Compound; Symmetry; Case; observed; Method; Remark; Volume [Å³ per atom]
yttrium cobalt germanide YCoGe5; P4/mmm; -; -; PET-OMat-S (machine-learned potential); -; 18.0
Ga2AlP3; P-3m1; -; -; DFT-LDA; -; 16.1
copper tin antimonide Cu6SnSb; Pmm2; -; -; rev-vdW-DF2; -; 15.1
indium gallium aluminum nitride InGaAl2N4; P1; -; -; PET-OMAD-S (machine-learned potential); -; 11.8
Fe-Co-Ni compound Fe2CoNi; R3m; -; -; DFT (PBE); -; 11.4
As3In4P; R3m; -; -; DFT (PBEsol); -; 27.5
bct In; -; -; volume 26.14 Å³/atom (diffraction); rev-vdW-DF2; -; 27.0
tin zinc oxide SnZnO2; Pm; -; -; DFT-LDA; -; 14.4
cadmium magnesium selenide CdMg4Se5; I-4m2; -; -; DFT (PBEsol); -; 26.6
Ir2CoAl3; C2/m; -; -; DFT (PBEsol); -; 12.8
15R-CSi; -; -; CSi (P3m1): volume 10.34 Å³/atom (diffraction); DFT (PBEsol); -; 10.3
GeSi3; Pmma; -; -; r2SCAN meta-GGA; -; 20.7
Si; Ia-3; -; volume 18.26 Å³/atom (diffraction); DFT-LDA; -; 17.6
Ba-Au compound BaAu5; P6/mmm; +3% uniaxial strain parallel to [1-100]; unstrained BaAu5 (P6/mmm): volume 21.23 Å³/atom (diffraction); r2SCAN meta-GGA; -; 22.4
strontium manganese iron oxide Sr2MnFeO6; P4/mmm; ε_biax = -1.6% in the (100) plane; -; PW91; -; 11.2
manganese mercury oxide Mn4HgO8; C2/m; -; -; MACE-MPA-0 (machine-learned potential); doubtful; 21.0